| compound | symmetry | case | functional | calculated minimum vertical band gap [eV] | experiment |
|---|---|---|---|---|---|
| GeSe$_{2}$Sn | Pmn2$_{1}$ | +1.6% biaxial strain in (010), no Poisson relaxation | WC | 0.826 | - |
| Bi$_{2}$In$_{3}$Sb$_{2}$ScTe$_{12}$ | - | isolated sheet, -1.5% in-plane biaxial strain | DFT (PBE) | 0.160 | - |
| ZrO2 | Pca21 | +0.75% uniaxial strain along [001] | PBE0@PBE | 6.728 | unstrained ZrO2 (monoclinic, P21/c): smallest direct gap 5.3 eV (electron energy loss spectroscopy) |
| HfZrO4 | P-4m2 | +2.4% uniaxial strain along [001] | revPBE | 4.368 | - |
| zinc-blende ZnS | F-43m | +1.2% shear strain between [001] and [110] | GW (G0W0@PBE) | 3.337 | unstrained ZnS (zincblende, F-43m): band gap 3.68 eV (300 K) |
| Ge$_{6}$Si$_{5}$Sn | Pm | - | DFT-LDA | 0.342 | - |
| GeO$_{4}$Sn | P321 | - | HSE03 | 3.736 | - |
| Sn2GeCdO4 | - | sheet, on the lattice of Sn2GeZnO4 | DFT (PBEsol) | 1.292 | - |
| GaN (gallium(III) nitride) | - | - | GW (G0W0@LDA) | 3.237 | band gap 3.44 eV (2H, direct) |
| SiSn | P-6m2 | - | HSE06@PBE | 0.756 | - |
| GePtS$_{2}$Se$_{2}$ | P2/m | with the lattice vectors of HfPtS$_{2}$Se$_{2}$ | rVV10 | 0.446 | - |
| GeSiN2O | Cm | -0.5% biaxial strain in the (001) plane | HSE06@PBE | 5.211 | - |